First-principles data

orthorhombic Ag3 Al1 (space group Cmmm, orthorhombic); r2SCAN; volume 16.7 Å³/atom
tetragonal Pd1 Pt1 Si1 (space group P4/nmm, tetragonal); HSE06; volume 14.4 Å³/atom
tetragonal As2 In4 P1 Sb1 (space group I$\bar{4}$, tetragonal), -1% (001) biaxial strain; GFN1-xTB (tight binding); volume 28.9 Å³/atom
trigonal Ag3 Al2 Cu1 (space group P3m1, trigonal); r2SCAN+SOC; volume 15.9 Å³/atom
NaLiPd3O4 (space group Imm2); r2SCAN+rVV10; volume 11.6 Å³/atom
tetragonal O5 Sb1 Ta1 (space group P4/nmm, tetragonal); PBEsol; volume 14.0 Å³/atom
NiAs-type niobium(II) sulfide (space group P6$_{3}$/mmc, hexagonal), -3% (10$\bar{1}$0) biaxial strain; MACE-MPA-0 (machine-learned potential); volume 15.5 Å³/atom; vs experiment: unstrained NbS (P63/mmc): volume = 15.42 Å³/atom (diffraction)
orthorhombic Ag3 Mo1 Ru3 W1 (space group Amm2, orthorhombic); LDA; volume 14.7 Å³/atom
orthorhombic Ir1 Ti3 (space group Immm, orthorhombic); HSEsol; volume 15.1 Å³/atom; vs experiment: Ir1 Ti3 (Pm-3n): volume = 15.71 Å³/atom (diffraction)
PNO2F6 (space group C2/m); LDA; volume 10.6 Å³/atom
Ca2SeH2 (space group P-3m1); PBE0-1/3; volume 18.7 Å³/atom
orthorhombic Cu1 Si1 (space group Immm, orthorhombic), at a pressure of 7.5 GPa; HSE06; volume 13.3 Å³/atom
monoclinic As3 Be2 Ge2 P1 (space group C2, monoclinic); HSE06; volume 19.1 Å³/atom
trigonal Hf1 Pt4 Se9 Te1 (space group P3m1, trigonal), +0.8% (0001) biaxial strain; r2SCAN+D3(BJ); volume 22.4 Å³/atom
monoclinic Ge2 Pb4 S3 Se3 (space group C2/m, monoclinic); MACE-MPA-0 (machine-learned potential); volume 26.6 Å³/atom
rhombohedral Al2 Au1 Zn3 (space group R$\bar{3}$m, rhombohedral); r2SCAN; volume 16.0 Å³/atom
tetragonal Al2 Ru5 Ta2 Ti1 (space group P4/mmm, tetragonal); r2SCAN+SOC; volume 14.6 Å³/atom
CaYB2O6 (space group R-3); BLYP; volume 12.9 Å³/atom
SnSi5 (space group Imm2), -1.5% uniaxial strain along [001]; PET-OMAD-S (machine-learned potential); volume 21.9 Å³/atom
rhombohedral ordered Sr$_{0.5}$Ca$_{0.5}$Br (space group R$\bar{3}$m, rhombohedral), -3% uniaxial deformation along [1$\bar{1}$00]; r2SCAN; volume 39.8 Å³/atom
monoclinic Be1 Se2 (space group C2/m, monoclinic); r2SCAN (remark: doubtful); volume 19.1 Å³/atom
Mo2SnN (space group P63/mmc); r2SCAN; volume 14.8 Å³/atom
monoclinic Al2 Cu2 S1 Se1 Te2 (space group C2, monoclinic); MACE-MPA-0+D3(BJ) (machine-learned potential); volume 23.2 Å³/atom
monoclinic Ge1 Sc2 Te4 (space group C2/m, monoclinic); PBEsol; volume 28.6 Å³/atom
monoclinic Pb2 S1 Se1 Sn1 Te1 (space group C2, monoclinic); AM05; volume 28.7 Å³/atom
monoclinic Ca1 Cu2 Sn2 (space group C2/m, monoclinic), -1% uniaxial deformation along [001]; r2SCAN+D3(BJ); volume 20.6 Å³/atom
orthorhombic Ca1 Cd1 S4 Zn2 (space group Amm2, orthorhombic); r2SCAN; volume 23.5 Å³/atom
orthorhombic Mn2 Ta1 Ti4 V3 (space group Amm2, orthorhombic); r2SCAN; volume 14.5 Å³/atom
monoclinic Al1 As2 In4 Sb3 (space group Cm, monoclinic); r2SCAN+rVV10; volume 30.7 Å³/atom
tetragonal In2 Ti3 Zn1 (space group P4/mmm, tetragonal); r2SCAN; volume 17.7 Å³/atom
hexagonal Ag1 Li1 Na1 Sb1 (space group P6$_{3}$mc, hexagonal); WC; volume 21.6 Å³/atom
Al2NP (space group P3m1), +0.5% biaxial strain in the (0001) plane; PBEsol; volume 15.1 Å³/atom